Computed values

[r²SCAN] Ir4Mg3Si (I4/mmm): shear modulus = 106 GPa, Young's modulus = 268 GPa, Poisson ratio = 0.27, density = 12.9 g/cm³, hydrostatic bulk modulus = 190 GPa, universal anisotropy index = 0.04
[r²SCAN] theta-Al2O3 (C2/m): shear modulus = 113 GPa, Young's modulus = 287 GPa, Poisson ratio = 0.27, density = 3.62 g/cm³, hydrostatic bulk modulus = 204 GPa, universal anisotropy index = 0.73 [experiment: density 3600 kg/m³, or 3.6 g/cm³ (θ, approximate value); Al2O3 (R-3c): bulk modulus 255 GPa; Al2O3 (corundum, R-3c): Young's modulus 400 GPa (ceramic, sintered); Al2O3 (phase not stated): shear modulus 165 GPa (ceramic), Poisson's ratio 0.23]